Calculated properties

1. wurtzite SiGe: DFT-HSE06 calculated band gap 1.0 eV [lab value: Si0.5Ge0.5 (alloy, amorphous): optical gap 1.45 eV (film, hydrogenated a-Si,Ge:H, about 50 at.% Ge, glow discharge, Tauc plot)]
2. CuAl2-type AgIn2, +3.6% biaxial strain in the (100) plane, other dimensions held: DFT-PBEsol calculated band gap 0.0 eV [lab value: unstrained AgIn2 (C16, I4/mcm): band gap 0 eV (a metal, no gap)]
3. LaY (P6_3/mmc), at 4 GPa: DFT-PBEsol calculated band gap 0.0 eV [lab value: LaY (phase not stated) at ambient pressure: band gap 0 eV (a metal, no gap)]
4. CdMnO2 (R-3m), +1.2% biaxial strain in the (0001) plane: DFT-r2SCAN calculated band gap 0.0 eV
5. PtCo3Si4 (Amm2): DFT-PBE calculated band gap 0.0 eV
6. NaZnP (P4/nmm): HSE06@PBE calculated band gap 1.7 eV
7. beta-Si3N4 (P6_3/m), +3.6% uniaxial strain along [11-20]: DFT-HSE06 calculated band gap 5.8 eV [lab value: unstrained Si3N4 (Fd-3m): band gap 5.05 eV]
8. antiperovskite Ca3PbO (Pm-3m): HSEsol calculated band gap 0.3 eV
9. CdPTe3 (C2/m), +1.2% biaxial strain in the (001) plane: PBEsol+D3(BJ) calculated band gap 0.3 eV
10. GaAl3O6 (Cm): HSE06@PBE calculated band gap 5.7 eV [lab value: GaAl3O6 (alloy, R-3c): band gap 7.88 eV (film, XPS energy-loss onset)]
11. cubic perovskite KNbO3: PBE0@PBE calculated band gap 4.0 eV
12. hexagonal WSi2 (P6222), -4.5% biaxial strain in the (0001) plane, other dimensions held: DFT-HSE06 calculated band gap 0.7 eV [lab value: WSi2 (hexagonal, P6222): band gap 0.4 eV (film, thermal gap from intrinsic region above 800 K, metastable phase, sheet resistivity vs temperature)]
13. KTlIn2C2 (P-6m2): DFT-r2SCAN calculated band gap 0.0 eV
14. HfTaTi2Si4 (Pmmm): rev-vdW-DF2 calculated band gap 0.0 eV
15. BaPbZr2O6 (Pmm2): GW (G0W0@PBE) calculated band gap 4.3 eV
16. Mg2ZnO3 (C2/m): PBE+D3(BJ) calculated band gap 3.2 eV
17. chalcopyrite CdSnSb2, +1.5% biaxial strain in the (001) plane: DFT-HSE06 (remark: doubtful: the step to a band edge, which was taken from another method's bands, may not hold here) calculated band gap 0.0 eV
18. BaSrZrSnO6 (P4/nmm): DFT-r2SCAN calculated band gap 5.0 eV
19. BaMgS2 (R-3m): GW (G0W0@PBE) calculated band gap 3.2 eV
20. ZrGeTe4 (Cmc21): HSE06@PBE calculated band gap 0.6 eV [lab value: band gap 0.5 eV (photoresponse onset)]
21. Ba3Zr2SnO9 (P4/mmm): DFT-PBE calculated band gap 2.3 eV
22. SbGa7PAs7 (Cm): PBE+D4 calculated band gap 0.0 eV
23. In5ScN6 (P31m), on the lattice of In5AlN6: PBE0 calculated band gap 2.5 eV
24. PtNi2GeSi2 (Pm): DFT-PBEsol calculated band gap 0.0 eV